DFT results

ordered Ga₀.₇₅Al₀.₂₅P (R3m), +1.2% biaxial strain parallel to (0001)
functional: SevenNet-0 (machine-learned potential)
volume: 21 Å³/atom

L12 PdAu₃ (Pm3̄m)
functional: EAM (force field)
volume: 16 Å³/atom

ThCr2Si2-type BaCo₂As₂, without spin polarization
functional: PBE
volume: 20 Å³/atom

SmY₂O₄Cl (P4/mmm)
functional: PBE
volume: 18 Å³/atom

Mo₄SSe₅Te₂ (P3m1), -0.8% biaxial strain parallel to (0001)
functional: PBE+D3(BJ)
volume: 20 Å³/atom

TaMnRuAl (F4̄3m), -1% biaxial strain parallel to (001)
functional: PBE
volume: 14 Å³/atom

pyrochlore-type lanthanum zirconate, +4.5% uniaxial strain parallel to [001]
functional: PBE
volume: 15 Å³/atom
measured: unstrained La2Zr2O7 (Fd-3m): volume 14.35 Å³/atom (diffraction)

SnBi₂Sb₂Te₇ (P3̄m1), pressurized to 0.5 GPa
functional: PET-OMat-S+D3(BJ) (machine-learned potential)
volume: 32 Å³/atom